How well do first-principles methods describe Ag2WO4 (Pnn2)?

Band gap: calculated: HSE06+D3 3.29 eV; SCAN 1.93 eV; DFT-LDA 0.99 eV; HSE 3.33 eV; PBE0 4.08 eV; mBJ, on the r2SCAN structure 2.68 eV; GGA-PBEsol 1.14 eV; an optimally tuned hybrid with spin-orbit coupling, on the HSE06 structure 4.69 eV; r²SCAN 1.95 eV; GGA-PBE 1.68 eV; vdW-DF2 1.79 eV; HSE06, corrected for spin-orbit coupling 3.32 eV; RPBE 1.84 eV; rVV10 1.29 eV | experiment: 3.22 eV (optical gap, at an unstated temperature, on a commercial sample)